DFT results

- TiTaC₂ [P4/mmm]: PET-OMAD-S (machine-learned potential) ΔEf -0.9 eV atom⁻¹
- Ti₃Mo₃Al₂ [R32]: GGA-PBEsol ΔEf -0.3 eV atom⁻¹
- TiW2 [I4/mmm]: GGA-PBEsol ΔEf -0.1 eV atom⁻¹
- AgIn3 [P-3m1]: r2SCAN meta-GGA ΔEf 0.0 eV atom⁻¹
- TiAgAl₂ [P4/mmm]: PW91 ΔEf -0.3 eV atom⁻¹
- alpha-GeTe: PBEsol+SOC (remark: doubtful: it includes the strain energy of another functional's geometry) ΔEf -0.1 eV atom⁻¹; vs expt.: formation enthalpy = -49.5 kJ/mol, or -0.2565 eV/atom (powder, 298 K)
- TaWMo₂ [F4̄3m]: SevenNet-l3i5 (machine-learned potential) ΔEf -0.1 eV atom⁻¹
- ScY₂GaN₄ [R3̄m]: PET-OMAD-S+D3(BJ) (machine-learned potential) ΔEf -1.6 eV atom⁻¹
- TaSiB₂ [R3̄m]: GGA-PBEsol ΔEf 0.3 eV atom⁻¹
- Cs2SnBr5Cl [I4mm]: r2SCAN meta-GGA ΔEf -1.6 eV atom⁻¹
- Ti₂TaC₃ [P3̄m1]: r2SCAN meta-GGA ΔEf -1.0 eV atom⁻¹
- SiGe [P-6m2]: rSCAN ΔEf 0.0 eV atom⁻¹
- PtHg₂ [P4/mmm]: r2SCAN meta-GGA ΔEf -0.1 eV atom⁻¹; vs expt.: formation enthalpy = -5.5 kcal/mol
- TiWMoNi [F4̄3m]: GGA-PBE ΔEf -0.1 eV atom⁻¹
- TiRuCN [P3m1]: r2SCAN meta-GGA ΔEf -0.3 eV atom⁻¹
- NaAlSi [P4/nmm]: PET-MAD-S 1.6 (machine-learned potential) ΔEf -0.1 eV atom⁻¹
- ZrWN [P3m1]: r2SCAN meta-GGA ΔEf -0.7 eV atom⁻¹
- L10 NbIr: GGA-PBEsol ΔEf -0.5 eV atom⁻¹
- ScPb₃Se₄ [Pm3̄m]: vdW-DF-cx (remark: doubtful: it includes the strain energy of another functional's geometry) ΔEf -0.7 eV atom⁻¹
- In₂AlNAs₂ [I4̄m2]: GGA-PBE ΔEf -0.1 eV atom⁻¹
- RuCoAl2 [P4/mmm]: GGA-PBE ΔEf -0.6 eV atom⁻¹
- Zr₂Fe [I4/mcm]: DFT-LDA ΔEf -0.2 eV atom⁻¹
- TaWTi₂ [F4̄3m]: r2SCAN meta-GGA (remark: doubtful) ΔEf 0.0 eV atom⁻¹
- TaGeC₂ [R3m]: optB88-vdW (remark: doubtful: it includes the strain energy of another functional's geometry) ΔEf 0.3 eV atom⁻¹
- AlGa₂N₂P [I4̄m2]: GGA-PBEsol ΔEf -0.6 eV atom⁻¹
- SnGeSSe [R3m]: optB88-vdW ΔEf -0.4 eV atom⁻¹
- InAlSi [F4̄3m]: PET-OMat-S (machine-learned potential) ΔEf 0.3 eV atom⁻¹
- VMoN₂ [Imm2]: PET-OMat-S (machine-learned potential) ΔEf -0.9 eV atom⁻¹
- MgAlSi [P4/nmm]: GGA-PBE ΔEf 0.0 eV atom⁻¹
- L12 Ni₃Ge: DFT-LDA ΔEf -0.3 eV atom⁻¹; vs expt.: formation enthalpy = -117 kJ/mol
- HfTaC2 [P4/nmm]: PET-OMAD-S (machine-learned potential) ΔEf -0.9 eV atom⁻¹
- ZrNbCN [P3m1]: GGA-PBEsol ΔEf -1.2 eV atom⁻¹